Calculated properties

compound; symmetry; system; experimental value; method; remark; mean atomic volume [Å3/atom]
1T-HfS₂; P3̄m1; +1% uniaxial strain along [11-20]; -; PBE+D3(BJ); -; 21.7
ordered Hf₀.₄Ti₀.₆N; Immm; -; -; CHGNet 0.3.0 (machine-learned potential); -; 10.5
2H-WTe₂; P6₃/mmc; -3% biaxial strain in the (0001) plane; -; rev-vdW-DF2; -; 24.5
CoFeMn₂; Pmm2; -2% uniaxial strain along [001]; -; MEAM (force field); -; 11.7
Ni; Im3̄m; -; Ni (Fm-3m): volume 10.94 Å³/atom (diffraction); DFT-LDA; -; 10.1
AlGa₃N₃Sb; P3m1; -; -; vdW-DF-C09; -; 15.2
ZnSn₂HgO₄; Imm2; at 3 GPa; -; r2SCAN+rVV10; -; 15.3
GeBiSbTe₄; C2/m; -; -; DFT (PBE); -; 31.4
ZrMo3N4; P-3m1; -; -; DFT (PBEsol); -; 10.3
Co2CS; Pmn21; -; -; PET-OMat-S (machine-learned potential); -; 11.1
PtTaSe₄; C2/c; +0.75% uniaxial strain along [010]; -; PBE+D3(BJ); -; 21.4
InRbSiO₄; P6₃; -; -; DFT (PBE); -; 18.0
cubic perovskite AgMgF3; Pm-3m; -; -; DFT (PBEsol); -; 12.0
GaCr₂AuO₄; C2/m; -; -; SevenNet-0 (machine-learned potential); not the ground state; 12.0
TaTiCSn; Pmm2; at 10 GPa; -; PET-MAD-S 1.6 (machine-learned potential); -; 16.8
NbCoO₂S₂; Pm; at 8 GPa; -; PET-OMat-S (machine-learned potential); -; 13.4